{"compound": "barium nickel fluoride", "space_group": "Cmc2_1", "method": "PBE+U", "net magnetic moment μ [μB/atom]": 0.0}
{"compound": "Ir2 Pb2 Tl1", "space_group": "P-3m1", "system": "+2.4% uniaxial strain along [0001], other dimensions held", "method": "GGA-PBE", "D(EF) [states/eV per atom]": 0.353}
{"compound": "cobalt(II) chloride", "system": "atomically thin sheet, +1.2% biaxial strain in its plane", "method": "GGA-PBE", "largest atomic spin magnetic moment [μB]": 2.517, "ΔE vs. the undeformed cell [meV per atom]": 1.599, "average in-plane stress (tensile positive) [N/m]": 0.576}
{"compound": "C1 O2 Ti2", "space_group": "I-4m2", "system": "+3% uniaxial strain along [100], other dimensions held", "method": "HSE", "calculated E_gap [eV]": 1.9}
{"compound": "LiGe2N3", "space_group": "Cmc21", "method": "SCAN", "hole effective mass (harmonic mean over directions) [m_e]": 0.827}
{"compound": "In2Si2O7", "space_group": "C2/m", "method": "GW (G₀W₀@PBE)", "calculated E_gap [eV]": 5.0}
{"compound": "Al5 Cu1", "space_group": "Pmmn", "system": "at 1.5 GPa", "method": "PET-MAD-S 1.6 (machine-learned potential)", "cell volume per atom [Å³/atom]": 15}
{"compound": "Al1 In1 N2", "space_group": "P3m1", "method": "CHGNet 0.3.0 (machine-learned potential)", "Hill shear modulus [GPa]": 56.47, "E_VRH [GPa]": 151.9, "elastic stiffness c11 [GPa]": 249.8, "elastic stiffness c12 [GPa]": 117.0, "elastic stiffness c13 [GPa]": 112.8, "elastic stiffness c33 [GPa]": 284.7}
{"compound": "O4 Si1 Sn1", "space_group": "Cmmm", "system": "+4.5% shear strain between [010] and [100]", "method": "GGA-PBE", "CBM effective mass [m_e]": 0.27}
{"compound": "L12 yttrium trialuminide", "method": "PET-MAD-S 1.6 (machine-learned potential)", "Hill shear modulus [GPa]": 59.30, "E_VRH [GPa]": 138.5, "elastic stiffness c11 [GPa]": 138.6, "elastic stiffness c12 [GPa]": 34.96, "elastic stiffness c44 [GPa]": 64.91, "Poisson's ratio from the Hill-averaged bulk and shear moduli": 0.168}
{"compound": "Co5 Ni1 Pd2", "space_group": "P3m1", "system": "+3% biaxial strain in the (0001) plane, other dimensions held", "method": "EAM (force field)", "ΔE vs. the undeformed cell [meV per atom]": 25.28, "mean in-plane normal stress in the tension-positive convention [GPa]": 10.35}
{"compound": "Nb1 Si8 Ti4 Zr3", "space_group": "Pmm2", "method": "GGA-PBE", "first-shell Ti bond distance (max.) [Å]": 2.993}
{"compound": "Hf1 O8 Ti3", "space_group": "Cmmm", "system": "-1.5% biaxial strain in the (010) plane", "method": "CHGNet 0.3.0 (machine-learned potential)", "cell volume per atom [Å³/atom]": 11}
{"compound": "Ca1 Fe1 O1 S1", "space_group": "Cmc2_1", "system": "at 2 GPa", "method": "PBE0", "net magnetic moment μ [μB/atom]": 0.0}
{"compound": "rhombohedral lanthanum oxyfluoride", "space_group": "R-3m", "method": "GW (G₀W₀@PBEsol)", "calculated E_gap [eV]": 6.9}
{"compound": "Cu3 Mn2 Ni3", "space_group": "P-4m2", "method": "GGA-PBE", "remark": "doubtful", "D(E) averaged from about 0.2 eV below to about 0.2 eV above EF [states/eV per atom]": 0.273, "near-EF spin polarization [%]": 49.40}
{"compound": "B2 RuAl", "space_group": "Pm-3m", "method": "PBE+SOC", "remark": "doubtful", "⟨vF⟩ [10⁵ m/s]": 5.721}
{"compound": "Ru1 Ta1", "space_group": "R-3m", "experimental value": "Ru1 Ta1 (L1_0, P4/mmm): density = 14.83 g/cm³", "method": "GGA-PBEsol", "volumetric mass density [g cm⁻³]": 14.89, "mean nearest-neighbour distance [Å]": 2.724, "lattice parameter a [Å]": 2.910, "lattice parameter c [Å]": 12.86, "average distance from the Ta site to its 12 nearest neighbors [Å]": 2.817}
{"compound": "Cl1 Sc1 Te1", "system": "atomically thin sheet, +3% biaxial strain in its plane", "method": "GGA-PBEsol", "calculated direct gap Eg,dir [eV]": 1.550}
{"compound": "Ge4 S1 Se3", "space_group": "Pm", "system": "-2.4% biaxial strain in the (001) plane", "experimental value": "GeS0.25Se0.75 (alloy, Pnma): band gap = 1.27 eV (nanostructure, diffuse reflectance)", "method": "HSE06@PBE", "calculated E_gap [eV]": 0.8}
{"compound": "zinc(II) oxide", "space_group": "P4_2/mnm", "method": "SevenNet-l3i5 (machine-learned potential)", "frequency of the lowest Γ-point optical mode (negative values denote imaginary frequencies) [cm-1]": 48.44}
{"compound": "Cu3 S2 Se1", "space_group": "P-6m2", "method": "DFT-LDA", "remark": "doubtful: it includes the strain energy of another functional's geometry", "E_form [eV per atom]": -0.2}
{"compound": "Al4 As3 Sb1", "space_group": "R3m", "system": "at 8 GPa", "method": "r²SCAN", "hole effective mass (harmonic mean over directions) [m_e]": 0.288}
{"compound": "Ba1 Mn1 Sb2", "space_group": "I4/mmm", "system": "+1% biaxial strain in the (001) plane", "experimental value": "Ba1 Mn1 Sb2 (I4/mmm): ordered moment = 3.95 μB (for Mn, at 4 K, by neutron diffraction, on a single crystal)", "method": "GGA-PBE", "largest atomic spin magnetic moment [μB]": 3.807, "ΔE vs. the undeformed cell [meV per atom]": 1.428, "mean in-plane normal stress in the tension-positive convention [GPa]": 0.740}
{"compound": "TiSiC2", "space_group": "Cm", "system": "+0.8% biaxial strain in the (001) plane", "method": "GGA-PBE", "first-shell C bond distance (max.) [Å]": 2.095, "strain perpendicular to the (001) plane [%]": -0.599}
{"compound": "Ge2 Sb1 Sc1 Te5", "space_group": "P3m1", "system": "-0.5% biaxial strain in the (10-10) plane", "method": "DFT-LDA", "CBM effective mass [m_e]": 0.40}
{"compound": "Al4 As5 Ga4 P3", "space_group": "Pm", "method": "RPBE", "remark": "doubtful: it includes the strain energy of another functional's geometry", "E_form [eV per atom]": -0.4}
{"compound": "Ta3Nb5N8", "space_group": "Imm2", "system": "-1.2% uniaxial strain along [001]", "method": "GGA-PBE", "calculated E_gap [eV]": 0.0}
{"compound": "Lu1 O3 V1", "space_group": "Imma", "method": "SevenNet-l3i5 (machine-learned potential)", "cell volume per atom [Å³/atom]": 12}
{"compound": "Fe1 Mn3 Si4", "space_group": "R3", "system": "+4.5% shear strain between [1-100] and [11-20]", "method": "GGA-PBEsol", "net magnetic moment μ [μB/atom]": 0.3}
{"compound": "Cr1 N3 Nb1 W1", "space_group": "Imm2", "method": "MS2", "net magnetic moment μ [μB/atom]": 0.5}
{"compound": "Ga1 Ge2 Sb1 Te5", "space_group": "P3m1", "system": "P3m1 order with 10% unlike pairs", "method": "r²SCAN", "remark": "doubtful: it includes the strain energy of another functional's geometry", "E_form [eV per atom]": -0.1}